Computed values

MgZn2O3 (Cm), -1% [010] uniaxial strain; MACE-MPA-0 (machine-learned potential); E_strain: 0.476 meV per atom; uniaxial stress (+ tensile, − compressive): -1.244 GPa
Na2CoSnO4 (C2/m), +1% isotropic strain within the (001) plane; r2SCAN; average volume per atom: 11.5 Å³/atom
Zn2SbAsO7 (C2/m); HSE06; calculated smallest direct gap: 3.551 eV
SrNbO2S (P4/mmm); rSCAN; DOS near EF (about ±0.2 eV): 0.256 states/eV per atom
H2HgGeO4 (Pmc21), on the lattice of H2HgSiO4; HSE06@PBE (remark: doubtful: a control may not isolate what it is meant to, or may not be quite as described); calculated Eg: 2.14 eV
SbBN2 (P-3m1); rev-vdW-DF2 (remark: doubtful); effective mass of electrons: 1.14 m_0
WMoO6 (Amm2), at 6 gigapascals; PBE; unit cell dimension a: 7.399 Å; unit-cell parameter b: 5.462 Å; cell parameter along the c axis: 5.487 Å; theoretical density: 5.628 g/cc; nearest-neighbor distance averaged over all atoms: 1.796 Å; shortest O–X distance (X in the first shell): 1.739 Å
fluorite-type LuH2 (Fm-3m), -3% biaxial strain in the (001) plane, other dimensions held; PBEsol+D3(BJ); DOS near EF (about ±0.2 eV): 0.180 states/eV per atom; ⟨vF⟩: 7.444 10⁵ m/s; E_strain: 14.97 meV per atom; average in-plane normal stress (+ tensile, − compressive): -7.987 GPa
AuScF4 (R-3m); SevenNet-l3i5 (machine-learned potential) (remark: without LO-TO splitting); highest-frequency Γ mode without LO–TO splitting: 477 cm^-1
α-GeTe (R3m), -2.4% isotropic strain within the (10-10) plane; PBEsol; cell parameter along the c axis: 10.20 Å; theoretical density: 6.493 g/cc; nearest-neighbor distance averaged over all atoms: 2.797 Å; shortest Te–X distance (X in the first shell): 2.797 Å; longest Te–X distance (X = first-shell neighbor): 3.114 Å; ε⊥ (normal to the (10-10) plane): 3.224 %; vs measured: unstrained GeTe (R3m): density = 6.14 g/cm³; unstrained GeTe (rhombohedral distorted rocksalt, R3m): a = 4.165, c = 10.67 Å (309 K, hexagonal setting, neutron powder diffraction)
TaNb3C4 (Pmm2); PET-MAD-S 1.6 (machine-learned potential); average volume per atom: 11.6 Å³/atom
kesterite-type Cu2ZnSnS4, under biaxial strain of -2.4% in the (001) plane, other dimensions fixed; r2SCAN; nearest-neighbor distance averaged over all atoms: 2.283 Å; shortest S–X distance (X in the first shell): 2.259 Å; longest S–X distance (X = first-shell neighbor): 2.409 Å